C15 Cr2Nb [Fd-3m, cubic], +1.6% axial strain in the [001] direction; DFT-PBEsol; average volume per atom 13.6 Å³ per atom [expt.: unstrained Cr2Nb (Fd-3m): volume = 14.13 Å³/atom (diffraction)]
In3N2P [P3m1, trigonal], +1% axial strain in the [11-20] direction; DFT-PBEsol; average volume per atom 18.4 Å³ per atom
Na2PtO2 (sodium platinum oxide) [P-3m1, trigonal]; ωB97X; average volume per atom 17.1 Å³ per atom [expt.: Na2PtO2 (Immm): volume = 13.71 Å³/atom (diffraction)]
InGa3AlN5 [R3m], -1.6% biaxial strain in the (0001) plane; PET-OMat-S (machine-learned potential); average volume per atom 12.0 Å³ per atom
In2GaAlSb3P [Cm]; DFT-HSE06; average volume per atom 29.6 Å³ per atom
CuHf3N4 (copper hafnium nitride) [Pm-3m, cubic]; PET-MAD-S 1.6 (machine-learned potential); average volume per atom 11.1 Å³ per atom
MgO [Fm-3m], +1.6% uniaxial strain along [110]; rigid-ion Morse (force field); average volume per atom 9.6 Å³ per atom [expt.: unstrained MgO (Fm-3m): volume = 9.31 Å³/atom (296 K, diffraction)]
VTaSi2As2 [P4mm, tetragonal]; DFT-r2SCAN; average volume per atom 15.2 Å³ per atom
MgZnSe2 (magnesium zinc selenide) [P3m1, trigonal]; DFT-r2SCAN; average volume per atom 24.5 Å³ per atom
manganese gallium selenide [I-42m, tetragonal]; DFT-HSE06; average volume per atom 25.3 Å³ per atom [expt.: MnGa2Se4 (I-4): volume = 24.76 Å³/atom (diffraction)]
MgZrIrIn [F-43m], +3% uniaxial strain along [110]; MS2; average volume per atom 17.9 Å³ per atom
Ba2LuPdO6 (barium lutetium palladium oxide) [Fm-3m, cubic]; DFT-PBEsol; average volume per atom 13.9 Å³ per atom
CuBO2 [C2/c, monoclinic]; MACE-MPA-0+D3(BJ) (machine-learned potential); average volume per atom 11.0 Å³ per atom
titanium arsenide [P4/nmm, tetragonal]; MS1; average volume per atom 16.9 Å³ per atom
L12 Ni3Pt, biaxial ε∥ = +0.5%, (001) plane; r2SCAN+rVV10; average volume per atom 11.8 Å³ per atom
Sn2SSeTe2 [P3m1, trigonal], biaxial ε∥ = +2%, (0001) plane; HSE06+D3(BJ); average volume per atom 26.5 Å³ per atom